1. SiN2 [Pa-3]: HSE12 calculated smallest direct gap 7.930 eV
2. rocksalt yttrium monophosphide: PET-MAD-S 1.6 (machine-learned potential) shear modulus (Hill average) 59.77 GPa, Young's modulus (Hill average) 143.9 GPa, elastic constant C11 201.2 GPa, elastic constant C12 20.80 GPa, elastic constant C44 45.12 GPa, Poisson's ratio (Hill average) 0.204
3. trigonal AlIn5N3As3 [P3m1, No. 156]: PET-OMAD-S (machine-learned potential) elastic constant C44 20.33 GPa, Poisson's ratio (Hill average) 0.349, Vickers hardness (empirical estimate) 4.031 GPa, longitudinal speed of sound in a polycrystal 4.421 km/s, transverse speed of sound in a polycrystal 2.131 km/s, elastic Debye temperature 260.9 K
4. monoclinic LiYBaTe3 [P2_1/m, No. 11]: r2SCAN meta-GGA volume 34 Å³ per atom
5. tetragonal GaAlAu2Ti2 [P-4m2, No. 115]: RPA@r²SCAN formation energy -0.4 eV per atom
6. cubic CoRb3H6 [Fm-3m, No. 225]: MS2 volume 15 Å³ per atom
7. rhombohedral Al2GaB2P5 [R3m, No. 160]: evGW0@r²SCAN calculated band gap 1.7 eV
8. orthorhombic HHgOF [Pmn2_1, No. 31]: r2SCAN meta-GGA (remark: doubtful) hole mass (harmonic mean over directions) 1.429 m_e
9. orthorhombic IrTaNb2O8 [Imm2, No. 44]: r2SCAN meta-GGA density 8.188 g/cm³, mean distance to the nearest neighbour 2.006 Å, lattice constant a 6.879 Å, lattice constant b 6.910 Å, lattice constant c 5.861 Å, mean distance from the Ta site to its 6 nearest neighbours 2.019 Å
10. monoclinic Ba2In2O5 (barium indate) [C2/m, No. 12]: r2SCAN meta-GGA mean electron effective mass 0.32 electron masses
11. trigonal Ga7InSe5S3 [P3m1, No. 156]: GLLB-SC mean electron effective mass 0.20 electron masses
12. rhombohedral La2Sb2Te3 [R-3m, No. 166]: DFT-LDA density of states within about 0.2 eV of the Fermi level 0.806 states/eV per atom, shear modulus (Hill average) 12.34 GPa, Young's modulus (Hill average) 32.99 GPa, elastic constant C11 58.16 GPa, elastic constant C12 25.79 GPa, elastic constant C13 18.23 GPa
13. monoclinic AgPt2Ir3 [Cm, No. 8]: DFT (PBEsol) mean distance from the Ir site to its 12 nearest neighbours 2.742 Å
14. HfZrSn2As2 [Pmma]: DFT (PBEsol) density of states within about 0.4 eV of the Fermi level 0.431 states/eV per atom, energy relative to the P4mm order -0.313 meV/atom
15. monoclinic Ga5InAu2Sr2 [C2, No. 5]: DFT (PBEsol) (remark: without LO-TO splitting) highest zone-center phonon frequency 208 cm⁻¹
16. rhombohedral AuIn4Sb5 [R-3m, No. 166]: PET-MAD-S 1.6 (machine-learned potential) elastic constant C44 11.20 GPa, Poisson's ratio (Hill average) 0.400, longitudinal speed of sound in a polycrystal 2.849 km/s, transverse speed of sound in a polycrystal 1.164 km/s, elastic Debye temperature 130.3 K
17. VMn2Sn [P4/mmm]: PBEsol+DMFT largest lasting moment of a d shell in the paramagnet 1.503 μB, largest instantaneous moment of a d shell 2.446 μB, mass enhancement of the quasiparticles 3.145
18. tetragonal V2W5 [I4/mmm, No. 139]: r2SCAN meta-GGA volume 15 Å³ per atom
19. tetragonal NiPt8 [I4/mmm, No. 139]: PET-OMat-S (machine-learned potential) elastic constant C44 75.88 GPa, Poisson's ratio (Hill average) 0.391, longitudinal speed of sound in a polycrystal 3.891 km/s, transverse speed of sound in a polycrystal 1.647 km/s, elastic Debye temperature 224.1 K
20. orthorhombic Cu12Al3Ti [Fmm2, No. 42], -1% uniaxial strain along [100]: PET-OMAD-S (machine-learned potential) energy relative to the unstrained cell 0.806 meV/atom, uniaxial stress, positive in tension -2.149 GPa
21. orthorhombic Hf3Pb2CaO9 [Cmmm, No. 65]: HSE06 hybrid DFT volume 14 Å³ per atom
22. hexagonal Cu6GdLaCa [P6/mmm, No. 191]: r2SCAN meta-GGA bulk modulus 69 GPa
23. MoCu3RuNi3 [Pmm2]: vdW-DF-cx density of states within about 0.4 eV of the Fermi level 1.128 states/eV per atom
24. CaMg5Se6 [C2/m], +1.6% biaxial strain in the (100) plane, other dimensions held: HSEsol calculated band gap 2.8 eV
25. trigonal Na2CsCl3 [P-3m1, No. 164]: r2SCAN meta-GGA volume 28 Å³ per atom
26. rhombohedral GaCo2Fe2 [R-3m, No. 166]: PET-OMat-S (machine-learned potential) elastic constant C44 67.13 GPa, Poisson's ratio (Hill average) 0.302, longitudinal speed of sound in a polycrystal 5.607 km/s, transverse speed of sound in a polycrystal 2.986 km/s, elastic Debye temperature 436.6 K
27. rhombohedral Y3C2 [R-3m, No. 166], at 1 GPa: DFT (PBEsol) volume 20 Å³ per atom
28. monoclinic Al3GaInY2P7 [Cm, No. 8]: GW (G₀W₀@r²SCAN) calculated band gap 2.1 eV
29. 3R-TaS2 [R3m], +1% uniaxial strain along [1-100]: r²SCAN+D3(BJ) lattice constant a 3.343 Å, lattice constant c 18.29 Å, density 6.941 g/cm³, mean distance to the nearest neighbour 2.466 Å, shortest distance from S to its first shell of neighbours 2.465 Å, longest distance from S to its first shell of neighbours 2.477 Å [experiment: unstrained TaS2 (3-layer polytype, R3m): a = 3.32, c = 17.94 Å (powder X-ray diffraction); unstrained TaS2 (hexagonal): density 6.86 g/cm³ (298 K)]
30. rhombohedral AlMo4W2Ti [R3m, No. 160], +2% uniaxial strain along [0001]: DFT (PBEsol) density of states within about 0.4 eV of the Fermi level 0.839 states/eV per atom, energy relative to the unstrained cell 4.677 meV/atom, uniaxial stress, positive in tension 4.988 GPa
31. AgAlTiTe4 [I-4]: DFT (PBEsol) volume 31 Å³ per atom
32. hexagonal BiCoY6Sb [P-6, No. 174], +2% biaxial strain in the (10-10) plane: DFT (PBEsol) energy relative to the unstrained cell 6.387 meV/atom, mean in-plane stress, positive in tension 1.893 GPa